Computed values

- Pb3Mg2Se3S2 (space group Imm2), uniaxial strain ε = +0.75% along [100]: SevenNet-0 (machine-learned potential) volume 25.4 Å³/atom
- C17H15AsO4 (space group P1): rVV10 (remark: doubtful: the cell isn't fully relaxed) volume 9.5 Å³/atom
- Ac2S2Te (space group P-3m1): PBEsol volume 32.1 Å³/atom
- RuO4 (space group C2/c), uniaxial strain ε = -0.75% along [100]: rev-vdW-DF2 volume 15.2 Å³/atom
- InV2C (space group P63/mmc): PET-OMat-S (machine-learned potential) volume 13.5 Å³/atom
- Nb6NiCu (space group Pm-3): r2SCAN+rVV10 volume 16.3 Å³/atom
- Co8Ir3Fe3 (space group Cmmm): PBEsol volume 11.4 Å³/atom
- ZnHg2Cd2Se3S2 (space group Cm), (100) plane strained biaxially by +1%: PBEsol volume 25.9 Å³/atom
- Se (space group Cmme), at 1.5 GPa: HSE06+D3(BJ) volume 25.6 Å³/atom; vs experiment: Se (P21/c) at ambient pressure: volume = 29.81 Å³/atom (299 K, diffraction)
- InN (space group P42/mnm), (001) plane strained biaxially by -0.5%: AM05 volume 16.2 Å³/atom; vs experiment: unstrained InN (P63mc): volume = 15.39 Å³/atom (diffraction)
- Pb4O2TeSe (space group Amm2): r2SCAN volume 26.4 Å³/atom
- Re8V (space group I4/mmm): r2SCAN volume 14.6 Å³/atom
- WTiCN (space group R3m): SevenNet-0 (machine-learned potential) (remark: doubtful: it relaxed to a cell whose proportions differ from the given one's by over 8%) volume 10.1 Å³/atom
- Mo4Al2Nb3 (space group P-3m1), uniaxial strain ε = -1.5% along [1-100]: HSE06 volume 16.1 Å³/atom
- Cu3BS4 (space group I-42m): r2SCAN+D3(BJ) volume 15.4 Å³/atom
- InAlGa4N6 (space group Cmmm), uniaxial strain ε = +0.8% along [001]: rev-vdW-DF2 volume 10.3 Å³/atom
- C6FI2N3O6 (space group C2), -2% uniaxial strain along [001]: HSE06+D3 volume 17.0 Å³/atom
- Co2Ti3Si3 (space group Cmcm), uniaxial strain ε = +1.2% along [010]: PET-OMat-S (machine-learned potential) volume 13.7 Å³/atom
- SnGe5 (space group P21/m): r2SCAN volume 24.8 Å³/atom
- VPt2 (space group I41/amd): PBEsol volume 14.2 Å³/atom; vs experiment: VPt2 (Immm): volume = 14.39 Å³/atom (diffraction)
- C8H5ClN2O6 (space group P-1): r2SCAN+D3(BJ) volume 10.8 Å³/atom; vs experiment: volume = 11.34 Å³/atom (93 K, diffraction)
- PbMg2 (space group Fm-3m): r2SCAN volume 26.5 Å³/atom; vs experiment: volume = 26.62 Å³/atom (diffraction)
- SrCl2 (space group Pnnm): PBEsol volume 32.6 Å³/atom; vs experiment: SrCl2 (Fm-3m): volume = 28.23 Å³/atom (diffraction)
- CaTiF6 (space group Fm-3m): PET-MAD-S 1.6 (machine-learned potential) volume 17.5 Å³/atom; vs experiment: CaTiF6 (R-3m): volume = 16.99 Å³/atom (diffraction)
- Au2NaK3Sb2 (space group Pm): PBEsol volume 31.0 Å³/atom
- YCd2SrTe4 (space group Cmmm): PBEsol volume 30.5 Å³/atom
- Sn3TiSSe7 (space group P3m1): PET-MAD-S 1.6+D3(BJ) (machine-learned potential) volume 24.7 Å³/atom
- PbZnSSe (space group R3m): PET-OMAD-S (machine-learned potential) volume 27.0 Å³/atom
- PbMgKCs (space group Amm2): PBEsol volume 43.3 Å³/atom
- MgPb3Se4 (space group R-3m): PBEsol volume 26.4 Å³/atom
- SnTi4C2Se (space group P-6m2): PBEsol volume 13.8 Å³/atom
- AgBr3 (space group R-3m): r2SCAN volume 31.3 Å³/atom